- orthorhombic ordered Hf0.8Zr0.2N in Immm, (010) face, 9.1 Å slab: rev-vdW-DF2 work function 2.44 eV
- monoclinic BaThTe4 in C2/m, (110) face, 5.7 Å slab: PBEsol ionization potential 5.12 eV
- β-TaNO in P21/c, (001) surface, 5.1 Å film: PBEsol surface energy 1.72 J/m2
- Cs2GeF6 in Fm-3m: PBE formation energy -2.77 eV/atom
- rhombohedral RuCuAl4 in R-3m, (11-20) face, 4.1 Å slab: PBEsol work function 4.40 eV
- tetragonal AlBSb2 in P-4m2: PBEsol lattice constant a 3.982 Å, lattice constant c 5.886 Å
- ScGaN2 in R-3m, O substituting for N, 1 in 14: PBE substitution energy -2.16 eV
- monoclinic ordered RuGe0.5Si0.5 in P2_1, Co dopant on a Ru site (Co_Ru) (next to 3 Ge, 6 Ru and 4 Si), 1 out of 16: HSEsol net spin moment of the cell 1 μB, largest spin moment on one atom 1.598 μB
- monoclinic ordered Ge0.25Si0.75O2 in C2/m, N dopant on an O site (N_O) (site 1 of 3), 1 out of 24: PBEsol lattice constant a 8.504 Å, lattice constant b 5.485 Å, lattice constant c 4.263 Å, mean distance from the doped site to its 3 nearest neighbours 1.828 Å, change in volume per atom 0.601 %
- 2H-WS2 in P6_3/mmc: rev-vdW-DF2 volume 18.0 Å³/atom [experiment: volume 17.68 Å³/atom (diffraction)]
- rhombohedral InSbSeTe2 in R3m, two-dimensional crystal, 1-layer: PBE+D3(BJ) mean distance to the nearest neighbour 2.930 Å, height between the outermost atoms 6.816 Å, lattice constant a 4.173 Å
- Ca2HfZrS6 in R3: PET-MAD-S 1.6+D3(BJ) (machine-learned potential) shear modulus (Hill average) 29.74 GPa, Young's modulus (Hill average) 78.73 GPa, highest zone-centre vibration of the computed cell 371.6 cm⁻¹, energy of mixing from CaZrS3 and CaHfS3 in the R32 structure -1.404 meV/atom
- monoclinic HfSnSe4 in C2/m, two-dimensional crystal, layer count 2: PBE+D3(BJ) density of states within about 0.2 eV of the Fermi level 0.219 states/eV per atom
- C, substitutional F (F_C) in a sheet, 1 out of 32: PBE lattice constant a 2.492 Å, height between the outermost atoms 0.000 Å, mean distance from the doped site to its 3 nearest neighbours 1.693 Å, change in area per atom 2.107 %
- orthorhombic LaTaN2F2 in Cmc2_1: PBE computed smallest direct gap 2.595 eV
- trigonal Al2NP in P3m1, (11-20) face, 10.5 Å slab: r2SCAN (remark: doubtful: it includes the strain energy of another functional's geometry) surface energy 0.29 J/m2
- rhombohedral TiNiSi4 in R-3m, (11-20) face, 7.3 Å slab: PBE work function 4.53 eV
- orthorhombic ordered Ta0.125Nb0.875N in Fmm2, neutral N-site vacancy (V_N) (site 3 of 3), vs. pure elements, 32 atoms/cell: r2SCAN formation energy 4.95 eV
- Ga2AlAsSb2 in P3m1, (11-20) surface, 8.6 Å film: vdW-DF-cx (remark: doubtful: it includes the strain energy of another functional's geometry) surface energy 0.64 J/m2
- In3Ga2As3Sb2 in Cm, neutral Sb vacancy (next to 4 In), 30-atom cell, from the pure elements: SevenNet-l3i5 (machine-learned potential) formation energy 1.14 eV
- trigonal Sn2Pt2S7Se in P3m1: HSE06@PBE computed widest gap near the Fermi level 1.043 eV, computed gap between filled and empty levels 1.043 eV
- monoclinic Hf5NbC6 in C2/m, (010) face, 14.7 Å slab: r2SCAN (remark: doubtful: it includes the strain energy of another functional's geometry) surface energy 3.76 J/m2
- tetragonal Ba4Sc2TaNbO12 in I4/mmm: optB88-vdW (remark: doubtful: it includes the strain energy of another functional's geometry) energy of mixing from Ba2ScTaO6 and Ba2ScNbO6 in the P4/mmm structure -0.110 meV/atom
- monoclinic MgGeO3 in C2/m: LDA volume 10.0 Å³/atom [experiment: MgGeO3 (C2/c): volume 10.88 Å³/atom (293 K, diffraction)]
- trigonal ordered In0.5Al0.5Sb in P3m1, (11-20) face, 4.5 Å slab: HSE06@PBE computed band gap 1.99 eV
- hexagonal Ca3S2Se in P-6m2, (11-20) face, 6.0 Å slab: r²SCAN+rVV10 ionization potential 4.56 eV
- cubic AgIr3 in Pm-3m: PET-OMat-S (machine-learned potential) volume 15.2 Å³/atom
- MgCdCl4 in C2/m, sheet, 1 layer: LDA electron affinity 4.14 eV
- CdAl2, (100) film, about 7 Å thick ({110} on the underlying cubic axes), with Li for the outermost Cd: PBEsol density of states within about 0.2 eV of the Fermi level 0.446 states/eV per atom
- orthorhombic ordered Ge0.5Si0.5O2 in Cmmm, (010) face, 9.2 Å slab: PBE0@PBE electron affinity 4.59 eV
- triclinic YScGeSiO7 in P1: PBEsol static dielectric constant 11.1
- orthorhombic V2O2ClBr in Pmm2, two-dimensional crystal, 1-layer: PBE+D3(BJ) formation energy -1.72 eV/atom